First-principles data

When cadmoselite (CdSe) is calculated with SevenNet-0+D3(BJ) (machine-learned potential) (remark: without LO-TO splitting), the top optical phonon is 181 cm⁻¹. When NbMoNi4Al2 in P4/mmm (+1.5% shear strain between [001] and [100]) is calculated with DFT (PBE), the density of states within about 0.2 eV of the Fermi level is 0.601 states/eV per atom. We ran GFN1-xTB (tight binding) on In2GaAlP4 in I-4 (-2% biaxial strain in the (100) plane) and found that its energy relative to the unstrained cell is 5.877 meV/atom and its mean in-plane stress, positive in tension is -2.010 GPa. When an ultrathin sheet of SnSSe (in-plane strain: +0.8%, biaxial) is calculated with HSE06 hybrid DFT, the theoretical band gap is 1.78 eV. When BN in Fmm2 (+2.4% uniaxial strain along [100]) is calculated with rVV10, the hole mass (harmonic mean over directions) is 0.950 m_e, the energy relative to the unstrained cell is 12.66 meV/atom and the uniaxial stress, positive in tension is 18.59 GPa. We ran PET-OMat-S (machine-learned potential) on AlGa₂As₃ in Cm, no. 8 and found that its lowest optical phonon at the zone centre (negative if imaginary) is 60.38 cm⁻¹. When ordered AlAs₀.₂₅Sb₀.₇₅ in R3m, no. 160 ((0001) biaxial strain, ε = +3%) is calculated with DFT (PBEsol), the lattice constant a is 4.399 Å, the lattice constant c is 41.18 Å, the density is 3.957 g/cm³, the mean distance to the nearest neighbour is 2.611 Å, the shortest distance from Al to its first shell of neighbours is 2.469 Å and the longest distance from Al to its first shell of neighbours is 2.685 Å. In experiments on Fe (Im-3m), the ordered moment is 2.175 μB (α, for Fe, 300 K, spin moment). We ran DFT (PBE) on Fe in Im-3m, no. 229 and found that its density of states within about 0.2 eV of the Fermi level is 0.949 states/eV per atom, its mean Fermi velocity is 4.727 10⁵ m/s, its spin polarisation near the Fermi level is 33.22 % and its largest spin moment on one atom is 1.996 μB. As measured, unstrained PbS (Fm-3m) has a highest zone-centre phonon of 65 cm⁻¹ (at 300 K). When galena (PbS) (uniaxially strained by -0.75% along [001]) is calculated with PET-OMat-S (machine-learned potential) (remark: without LO-TO splitting), the top optical phonon is 59 cm⁻¹. When Pt₅S₄ in P2₁/c, no. 14 is calculated with DFT (PBEsol), the theoretical band gap is 0.00 eV. When GaAl2Sb3 in I-4m2 (-0.5% uniaxial strain along [001]) is calculated with MACE-MPA-0 (machine-learned potential) (remark: without LO-TO splitting), the top optical phonon is 292 cm⁻¹. We ran MACE-MPA-0 (machine-learned potential) on AlGaO₃ in R3, no. 146 and found that its volume is 9.9 Å³ per atom. When Mo₂Nb₃CN₄ in Amm2, no. 38 ((001) biaxial strain, ε = +1.5%) is calculated with DFT (PBE), the longest distance from Mo to its first shell of neighbours is 2.237 Å and the strain normal to the (001) plane is -0.800 %. When Cu₂Au in P-3m1, no. 164 (uniaxially strained by -3% along [0001]) is calculated with EAM (force field), the volume is 13.1 Å³ per atom. When Co₂Pr₂SiS₈ in Cmc2₁, no. 36 is calculated with DFT (PBE), the lattice constant a is 17.55 Å, the lattice constant b is 5.663 Å and the lattice constant c is 10.71 Å. When Al₄TeSeS₂ in P3m1, no. 156 is calculated with HSE06 hybrid DFT, the theoretical band gap is 1.21 eV. We ran BLYP on a sheet of HfSe2 (-1% biaxial strain in its plane) and found that its theoretical smallest direct gap is 1.311 eV. When polar orthorhombic HfO₂ in Pca2₁, no. 29 is calculated with rSCAN, the mean electron mass is 2.00 electron masses. When Sn2Pb3Ge5 in I-4m2 is calculated with DFT (PBEsol), the energy of formation is 0.19 eV per atom. When In₂Sc₂YN₅ in I4mm, no. 107 is calculated with DFT (PBEsol), the theoretical band gap is 0.58 eV. When SrGeMoO6 in P312 is calculated with PET-MAD-S 1.6 (machine-learned potential), the elastic constant C44 is 39.05 GPa, the Poisson's ratio (Hill average) is 0.323, the longitudinal speed of sound in a polycrystal is 5.878 km/s, the transverse speed of sound in a polycrystal is 3.003 km/s and the elastic Debye temperature is 422.7 K. When ZrHfSrBaO₆ in F-43m, no. 216 ((001) biaxial strain, ε = -1%) is calculated with DFT (PBE), the volume is 14.4 Å³ per atom. We ran SevenNet-l3i5+D3(BJ) (machine-learned potential) on PbHgZn3S5 in R3m and found that its energy of formation is -0.60 eV per atom. We ran LAK on PbSiSb2 in R3m and found that its density of states within about 0.2 eV of the Fermi level is 0.230 states/eV per atom and its mean Fermi velocity is 5.103 10⁵ m/s. In experiments on NiB (Cmcm), the band gap is 0 eV (metallic, no gap). When NiB in Pnma, no. 62 is calculated with r2SCAN meta-GGA, the theoretical band gap is 0.00 eV. When GaIn₂PAs₂ in Cm, no. 8 is calculated with DFT (PBE), the theoretical band gap is 0.16 eV. We ran DFT (PBE) on RuTiTe in F-43m, no. 216 ((111) biaxial strain, ε = +3%) and found that its hole mass (harmonic mean over directions) is 0.577 m_e, its energy relative to the unstrained cell is 21.58 meV/atom and its mean in-plane stress, positive in tension is 5.778 GPa. When ZrFe₂BaO₆ in R3, no. 146 is calculated with PET-OMat-S (machine-learned potential), the elastic constant C44 is 42.31 GPa, the Poisson's ratio (Hill average) is 0.293, the longitudinal speed of sound in a polycrystal is 5.926 km/s, the transverse speed of sound in a polycrystal is 3.205 km/s and the elastic Debye temperature is 454.4 K. We ran DFT (PBEsol) on Ga₂InP₃ in I-4m2, no. 119 and found that its elastic constant C33 is 120.0 GPa, its elastic constant C44 is 56.34 GPa, its Poisson's ratio (Hill average) is 0.261, its Vickers hardness (empirical estimate) is 6.663 GPa, its longitudinal speed of sound in a polycrystal is 5.560 km/s and its transverse speed of sound in a polycrystal is 3.162 km/s. We ran DFT (PBEsol) on CuAgTa2O6 in R32 and found that its lowest optical phonon at the zone centre (negative if imaginary) is 53.49 cm⁻¹. When an ultrathin sheet of SnSb₂Te₄ is calculated with r2SCAN meta-GGA, the ionization potential is 4.88 eV. We ran r2SCAN meta-GGA on CrCsBr₃ in C2/m, no. 12 and found that its net moment is 0.80 μB per atom.